{"compound": "β-Sn", "space_group": "I41/amd", "system": "-1% uniaxial strain along [001]", "method": "LDA", "remark": "without LO-TO splitting", "top zone-centre optical mode [1/cm]": 129, "measured": "unstrained Sn (beta-Sn, body-centred tetragonal, I41/amd): highest zone-centre phonon = 125.1 cm⁻¹ (300 K, Raman scattering)"}